DFT results

Formula	Symmetry	Case	Method	Remark	Result	experiment
Al2HfMgO6	Pmma	33% unlike-species pairs, Pmma ordering	MACE-MPA-0 (machine-learned potential)	-	volume per atom 9.7 Å³/atom	-
Ba3HfSnO7	I4mm	-	MACE-MPA-0 (machine-learned potential)	-	polycrystalline shear modulus in the Voigt-Reuss-Hill approximation 63.92 GPa; Young's modulus E in the Hill approximation 162.4 GPa; elastic constant C11 215.4 GPa; elastic constant C12 61.73 GPa; elastic constant C13 72.64 GPa; elastic constant C33 214.4 GPa	-
cubic perovskite calcium ruthenium trioxide	-	constrained to the SrRuO3 lattice	DFT (PBEsol)	-	mean density of states in a window of roughly ±0.2 eV centred on EF 0.477 states/eV per atom; spin polarization around the Fermi energy 2.78 %; highest spin magnetic moment among all atomic sites 1.280 μ_B	-
C5Gd4Ni2Pt	C2/m	-	PBE+U	-	heat of formation -0.31 eV per atom	-
AlIn3N6Sc2	C2/m	-	GW (G0W0@PBEsol)	-	calculated energy gap 2.70 eV	-
ZrTaC2	P4/mmm	-	DFT-LDA	-	elastic constant C13 119.2 GPa; elastic constant C33 679.8 GPa; elastic constant C44 188.6 GPa; Poisson's ratio (Voigt–Reuss–Hill average) 0.211; polycrystalline longitudinal sound velocity 7.461 km s⁻¹; aggregate shear-wave velocity VS 4.517 km s⁻¹	-
ordered In0.5Al0.5N	Pmc21	under biaxial strain of +2.4% in the (001) plane	PET-OMat-S (machine-learned potential)	without LO-TO splitting	ω_max(Γ) 672 cm-1	-
In5AsSb4	P4/mmm	-	PET-OMAD-S (machine-learned potential)	-	volume per atom 25.3 Å³/atom	-
HfNbO4	P4/mmm	-	SCAN	-	mean density of states in a window of roughly ±0.2 eV centred on EF 0.788 states/eV per atom	-
ordered Si0.5Ge0.125Sn0.375	R3m	under biaxial strain of -0.8% in the (0001) plane	DFT (PBE)	-	calculated energy gap 0.00 eV	-
cubic indium phosphide	F-43m	uniaxial [110] strain of -2.25%	DFT (r2SCAN)	-	volume per atom 25.5 Å³/atom	unstrained InP (F-43m): volume 25.27 Å³/atom (diffraction)
rock-salt lanthanum monotelluride	Fm-3m	-	DFT (PBEsol)	-	heat of formation -1.60 eV per atom	formation enthalpy -279.2 kJ/mol (298 K, Knudsen effusion mass spectrometry)
cubic aluminum phosphide	-	under biaxial strain of +1.6% in the (110) plane	DFT (PBE)	-	low-frequency dielectric constant 10.6	unstrained AlP (F-43m): static permittivity 9.8 (300 K)
rhombohedral lanthanum gallate	-	(0001)-plane biaxial strain: +2.4%, cell clamped out of plane	PET-OMAD-S+D3(BJ) (machine-learned potential)	without LO-TO splitting	ω_max(Γ) 615 cm-1	-
paraelectric antimony sulfoiodide	-	-	r²SCAN+D3(BJ)	-	distance from sulfur to the furthest atom in its first coordination sphere 2.693 angstrom	-
PbTiO3	Amm2	+1.5% biaxial strain in the (001) plane, other dimensions held	SevenNet-l3i5 (machine-learned potential)	without LO-TO splitting	ω_max(Γ) 582 cm-1	unstrained PbTiO3 (tetragonal perovskite, P4mm): highest zone-centre phonon 626.8 cm⁻¹ (ceramic, 300 K, unpolarised Raman)
ordered W0.8Mo0.2N	P-6m2	+1% strain along the [0001] axis, no transverse cell relaxation	DFT (PBEsol)	-	mean density of states in a window of roughly ±0.2 eV centred on EF 0.522 states/eV per atom; energy difference ΔE with respect to the unstrained lattice 2.015 meV per atom; tension-positive uniaxial stress 7.126 GPa	-
AsCu2F	P-4m2	-	vdW-DF-cx	without LO-TO splitting	ω_max(Γ) 291 cm-1	-
BaBr2ClCs	P4/mmm	constrained to the CsPbClBr2 lattice	MACE-MPA-0+D3(BJ) (machine-learned potential)	-	polycrystalline shear modulus in the Voigt-Reuss-Hill approximation 8.81 GPa; Young's modulus E in the Hill approximation 24.38 GPa; elastic constant C11 82.93 GPa; elastic constant C12 9.78 GPa; elastic constant C13 9.57 GPa; elastic constant C33 88.71 GPa	-
BrO2Sb	P4/mmm	-	DFT (r2SCAN)	doubtful: it includes the strain energy of another functional's geometry	heat of formation -0.88 eV per atom	-
ordered InGa0.5Al0.5O3	Cm	under biaxial strain of -1% in the (001) plane	DFT (r2SCAN)	-	volume per atom 11.5 Å³/atom	-
elpasolite cesium sodium yttrium chloride	-	constrained to the Cs2NaLaCl6 lattice	DFT (PBE)	-	effective mass of electrons 2.03 m0	-
Sr2MnVO6	P4/mmm	-	DFT (PBEsol)	-	heat of formation -2.66 eV per atom	-
TiGe2O6	C2	+3% uniaxial strain along [001]	HSE03	-	calculated energy gap 5.68 eV	-
Al2O3	Pna21	-2% biaxial strain in the (001) plane	r²SCAN+D3(BJ)-ATM	-	volume per atom 8.7 Å³/atom	unstrained Al2O3 (Pna21): volume 8.97 Å³/atom (diffraction)
LiZn	Pm-3m	-	DFT (PBEsol)	-	mean density of states in a window of roughly ±0.2 eV centred on EF 0.302 states/eV per atom; average vF 10.78 10⁵ m/s	-
ordered In0.75Ga0.25P	Pmm2	-	PBE+D3(BJ)	-	effective mass of electrons 0.07 m0	-
MnSiN2	Pna21	no spin	DFT (PBEsol)	-	energy difference ΔE with respect to the ferromagnetically initialised state 736.5 meV per Mn atom	-
ordered Ge0.125Si0.875C	P3m1	-	AM05	-	calculated direct band gap 3.219 eV	-
CoPtSi2	P21	under biaxial strain of +0.75% in the (010) plane	DFT (PBEsol)	-	mean density of states in a window of roughly ±0.2 eV centred on EF 0.400 states/eV per atom; energy difference ΔE with respect to the unstrained lattice 0.776 meV per atom; ⟨σ∥⟩ (tension positive) 1.385 GPa	-
Au2GaSbSn2	P-4m2	-	DFT (PBEsol)	doubtful	mean density of states in a window of roughly ±0.2 eV centred on EF 0.502 states/eV per atom	-
BaCoOS	Cmcm	under biaxial strain of -1% in the (100) plane	PET-OMat-S (machine-learned potential)	-	energy difference ΔE with respect to the unstrained lattice 1.440 meV per atom; ⟨σ∥⟩ (tension positive) -1.211 GPa	-